Simulation summary

Li3PS4 (I-42m) by r²SCAN -> formation enthalpy -1.07 eV atom⁻¹
lithium tantalum hydride (Li4TaH9) (No. 146) by r²SCAN -> formation enthalpy -0.35 eV atom⁻¹
ZrTa2S6 (C2/m) by r²SCAN+rVV10 -> formation enthalpy -1.36 eV atom⁻¹
O6 Pb1 Si2 (No. 136) by r²SCAN+rVV10 -> formation enthalpy -2.14 eV atom⁻¹
C16 F3 Li5 (No. 150) by r²SCAN -> formation enthalpy -0.78 eV atom⁻¹
lanthanum titanium oxide (La14Ti12O45) (No. 147) by r²SCANh -> formation enthalpy -3.65 eV atom⁻¹
thallium oxide (Tl2O) (No. 227) by r²SCAN -> formation enthalpy -0.65 eV atom⁻¹; vs lab value: Tl2O (R-3m): formation enthalpy -179 kJ/mol
Bi2 I4 O1 (No. 2) by r²SCAN+rVV10 -> formation enthalpy -0.65 eV atom⁻¹